Computed values

formula & symmetry & case & method & result & experiment \\
\hline
BiNbO4 & Cmc21 & - & GGA-PBEsol & atomic volume 14 Å^3/atom & BiNbO4 (P-1): volume = 13.55 Å³/atom (diffraction) \\
MgPbSnSe3 & P3m1 & - & GGA-PBEsol & E_form -0.7 eV atom⁻¹ & - \\
Ir2Cu2Pd & C2/m & - & GGA-PBEsol & atomic volume 13 Å^3/atom & - \\
ordered Ba0.5Ca0.5AuAg & P-3m1 & - & DFT-LDA & D(E) averaged from about 0.2 eV below to about 0.2 eV above EF 0.344 states/eV per atom & - \\
Ru3Zn & P-6m2 & under biaxial strain of +2% in the (10-10) plane & PET-OMat-S (machine-learned potential) & softest optical mode frequency at q = 0 (negative if unstable) 78.76 1/cm & - \\
Pb3CGe2 & I-4m2 & - & MACE-MPA-0 (machine-learned potential) & polycrystalline shear modulus in the Voigt-Reuss-Hill approximation 16.95 GPa; Hill Young's modulus EH 45.29 GPa; single-crystal elastic constant C11 77.13 GPa; single-crystal elastic constant C12 27.21 GPa; single-crystal elastic constant C13 38.21 GPa; single-crystal elastic constant C33 54.70 GPa & - \\
trimanganese silicide & P63/mmc & using the Mn3Ge cell parameters & HSE & magnetic moment 3.1 μB per atom & - \\
RhIn2 & Fm-3m & - & OFR2 & theoretical bandgap energy 0.0 eV & - \\
ScPdAg & P63/mmc & - & GGA-PBEsol & c-axis resistivity scaling figure of merit (ρ0λ) 13.73 10⁻¹⁶ Ω m² & - \\
CdAlSbS & R3m & - & GGA-PBEsol & E_form -0.4 eV atom⁻¹ & - \\
BaNbNO2 & P4mm & - & DFT-LDA & E_form -2.6 eV atom⁻¹ & - \\
ordered Mg0.5Zn0.5Se & R-3m & (10-10) in-plane biaxial strain of -3.6%, no out-of-plane cell relaxation & r²SCAN & strain energy Es 31.27 meV/atom; mean in-plane stress σ∥ (positive = tensile) -7.699 GPa & - \\
zinc-blende CdS & F-43m & -1.5% uniaxial strain along [111] & vdW-DF2 & atomic volume 28 Å^3/atom & unstrained CdS (F-43m): volume = 24.81 Å³/atom (diffraction) \\
NbTa2 & Fd-3m & - & rMS-RPBEl & D(E) averaged from about 0.2 eV below to about 0.2 eV above EF 1.220 states/eV per atom & - \\
TiNiAs & P63/mmc & using the HfNiAs cell parameters & r²SCAN & magnetic moment 0.1 μB per atom & - \\
Pd5AlGe & P4/mmm & - & HSE & theoretical bandgap energy 0.0 eV & - \\